Computed values

Crystal, Space group, lab value, Theory, Result
calcium ruthenium boride (Ca₂Ru₃B₅), #5, -, GGA-PBE, heat of formation -0.39 eV atom⁻¹
lithium titanium oxide (Li₂Ti₂O₅), #10, -, DD-r2SCANH, theoretical band gap 5.04 eV
gold tantalum oxide (AuTaO₄), #15, -, r²SCAN, shear modulus G 45 GPa; tensile modulus 111 GPa
Co2VO4, I41/amd, -, r2SCAN+U, energy above the convex hull of competing phases 47 meV per atom
defect chalcopyrite CdGa₂Se₄, #82, -, r²SCAN, heat of formation -0.75 eV atom⁻¹
MoBrF2, Immm, -, r2SCAN+rVV10, total magnetic moment per atom 0.00 Bohr magnetons per atom
lanthanum nickel phosphide (LaNi₅P₃), #63, volume 13.62 Å³/atom (diffraction), GGA-PBE, volume 13.7 Å³/atom
Cs₂Sn(OH)₆, #148, -, r2SCAN+rVV10, density ρ 4.30 g/cc; cohesive energy per atom 3.88 eV atom⁻¹
copper rhenium oxide (CuReO₄), #173, CuReO4 (phase not stated): density 5.7 g/cm³, r²SCAN, density ρ 3.60 g/cc; energy above the convex hull of competing phases 38 meV per atom; cohesive energy per atom 5.20 eV atom⁻¹
gamma-UO₂(OH)₂, -, -, HSE, theoretical smallest valence-to-conduction band separation at the same k-point 4.65 eV
Na2ZrBr6, P-31m, -, r²SCAN, heat of formation -1.68 eV atom⁻¹
Li4Ni9B6, C222, -, GGA-PBE, density ρ 5.77 g/cc; cohesive energy per atom 4.86 eV atom⁻¹; electronic density of states at the Fermi level N(EF) 0.27 per eV per atom